Computed values

We ran BLYP on hexagonal close-packed Zn and found that its V/N is 15.0 Å³/atom. Experiment gives Zn (P63/mmc) a volume of 15.21 Å³/atom (diffraction).
When Sc3Sn (Pm-3m) is calculated with rSCAN, the V/N is 22.9 Å³/atom.
We ran PET-MAD-S 1.6 (machine-learned potential) on Cu2B2S3Se (Pc) (-3% uniaxial strain parallel to [100]) and found that its ΔE vs. the undeformed cell is 6.658 meV atom⁻¹ and its σ (uniaxial, tension positive) is -4.667 GPa.
When WMo2TaSe8 (P3m1) is calculated with r2SCAN+D3(BJ), the V/N is 20.9 Å³/atom.
When MgZnSi (P63/mmc) is calculated with HSE06, the frequency of the lowest Γ-point optical mode (negative values denote imaginary frequencies) is -93.72 1/cm.
We ran WC on beta-BeO and found that its V/N is 7.3 Å³/atom. Experiment gives it a volume of 6.97 Å³/atom (diffraction).
We ran r2SCAN on ZrTiVN3 (P3m1) (biaxially strained by -4.5% in the (11-20) plane) and found that its V/N is 9.6 Å³/atom.
We ran r2SCAN on Sc3InAlN5 (R3m) (biaxially strained by -1.5% in the (10-10) plane) and found that its V/N is 10.8 Å³/atom.